DFT results

AsIn5P4 (R3m), (0001) in-plane biaxial strain of +1.5%; GGA-PBE; volume: 27.7 Å³ per atom
CdPdSi (Fmmm); PET-MAD-S 1.6 (machine-learned potential); volume: 17.0 Å³ per atom
CGe4Si5 (R3m); GGA-PBEsol; volume: 19.0 Å³ per atom
CoFe5Si5 (C2/m); GGA-PBE; volume: 11.4 Å³ per atom
AlIrPt (P3m1); GGA-PBE; volume: 14.7 Å³ per atom
Ge2O8SiSn (C2/m), (001) in-plane biaxial strain of -3%; MACE-MPA-0 (machine-learned potential); volume: 9.6 Å³ per atom
N8Sc7Y (P2/m); PET-OMat-S (machine-learned potential); volume: 11.9 Å³ per atom
Al2AsGaSb2 (P3m1); MS2; volume: 26.8 Å³ per atom
Ba2FeO6Sn (P4/mmm), ε_[001] = -0.75%, uniaxial; GGA-PBEsol; volume: 13.1 Å³ per atom
MgOSSr (R3m), P = 16 GPa; PET-MAD-S 1.6 (machine-learned potential); volume: 15.1 Å³ per atom
CHf5N4 (R-3m), (0001) in-plane biaxial strain of -1.5%; DFT-LDA; volume: 11.1 Å³ per atom
Ge2PbSi (P3m1); PET-OMat-S (machine-learned potential); volume: 27.3 Å³ per atom
Co2Fe3Ni7 (Amm2), ε_[001] = +1%, uniaxial; GGA-PBEsol; volume: 10.6 Å³ per atom
Be (P63/mmc); r2SCAN meta-GGA; volume: 8.0 Å³ per atom; vs experiment: volume 8.11 Å³/atom (diffraction)
ScInAl2N4 (P4/mmm); GGA-PBEsol; volume: 10.3 Å³ per atom
AsGa6P5 (R3); SevenNet-0 (machine-learned potential); volume: 21.3 Å³ per atom